Calculated properties

In4C2SSe (I-4) by SOGGA → volume per atom 20.9 Å³/atom
BaCa3S4 (Cmmm) by DFT-r2SCAN → volume per atom 25.7 Å³/atom
KScO2 (No. 194), at p = 10 GPa by PET-OMat-S (machine-learned potential) → volume per atom 12.9 Å³/atom
Bi3SbSeTe5 (No. 160), +1% equibiaxial strain in (0001) by r2SCAN+D3(BJ) → volume per atom 33.6 Å³/atom
Cs2PbHgCl6 (No. 139) by DFT-r2SCAN → volume per atom 33.1 Å³/atom
Ba2FePbO6 (P4/mmm) by DFT-PBEsol → volume per atom 13.9 Å³/atom
NiAs-type aluminum arsenide, ε_[0001] = -2%, uniaxial by DFT-r2SCAN → volume per atom 17.9 Å³/atom; vs lab value: unstrained AlAs (F-43m): volume 22.67 Å³/atom (diffraction)
Pt5Ni7 (P2) by MEAM (force field) → volume per atom 12.7 Å³/atom
ordered Ge1.5Si1.5C2 (No. 160) by GFN1-xTB (tight binding) (remark: doubtful: it relaxed to a cell whose proportions differ from the given one's by over 8%) → volume per atom 14.4 Å³/atom
La3LuNi4Sn2 (No. 38) by PET-OMat-S (machine-learned potential) → volume per atom 21.6 Å³/atom
CoNiSi2 (No. 26) by DFT-r2SCAN → volume per atom 11.7 Å³/atom
C4H12Cl2PtS2 (P21/c) by PET-MAD-S 1.6+D3(BJ) (machine-learned potential) → volume per atom 11.2 Å³/atom
xenon (No. 225) by rev-vdW-DF2 → volume per atom 59.9 Å³/atom
In3Ga2P2As3 (Cm) by SevenNet-0 (machine-learned potential) → volume per atom 25.7 Å³/atom
Ti4Ru (No. 166) by BEEF-vdW → volume per atom 16.0 Å³/atom
Zr2NiAu3 (No. 99) by DFT-r2SCAN → volume per atom 17.7 Å³/atom
PbCdF4 (No. 123), at p = 15 GPa by DFT-r2SCAN → volume per atom 13.3 Å³/atom
VMo3B4 (No. 36), Cmc21 ordering, 50% unlike pairs by DFT-PBEsol → volume per atom 9.9 Å³/atom
Ba5Se4Te (I4/m) by DFT-PBEsol → volume per atom 36.5 Å³/atom
HfZn3Ga3 (R-3m), -1% biaxial strain in the (0001) plane by r2SCAN+SOC → volume per atom 17.4 Å³/atom
CuMoSe4 (P-1), P-1 order with 0% unlike pairs by DFT-r2SCAN (remark: doubtful: this method may have relaxed the cell to another structure than the given one) → volume per atom 20.8 Å³/atom
TaNb11 (Immm) by DFT-PBEsol → volume per atom 17.5 Å³/atom
C8H7SbTe2 (No. 4), -1% equibiaxial strain in (001) by r2SCAN+D3(BJ) → volume per atom 13.9 Å³/atom
HfPdMn (No. 107) by PET-OMat-S (machine-learned potential) (remark: not the ground state) → volume per atom 16.7 Å³/atom
Sn3Pb (No. 122) by MACE-MPA-0 (machine-learned potential) → volume per atom 29.8 Å³/atom
ordered Cd0.6Zn0.4Se0.4Te0.6 (No. 160) by DFT-r2SCAN → volume per atom 30.0 Å³/atom
Ag3Au3In2 (No. 5), +2% equibiaxial strain in (001) by DFT-r2SCAN → volume per atom 18.6 Å³/atom
Gd3Fe3AlGa2 (No. 38) by PET-OMat-S (machine-learned potential) → volume per atom 19.0 Å³/atom
Zr2VCo2Cu (No. 12) by r2SCAN+rVV10 → volume per atom 14.3 Å³/atom
Zn6SSeTe4 (No. 8) by DFT-r2SCAN → volume per atom 27.0 Å³/atom
WMo2 (No. 2), at p = 5 GPa by DFT-PBEsol → volume per atom 15.2 Å³/atom
CdHg3MgSe5 (R3m), at 1.5 GPa by PBEsol+D3(BJ) → volume per atom 27.4 Å³/atom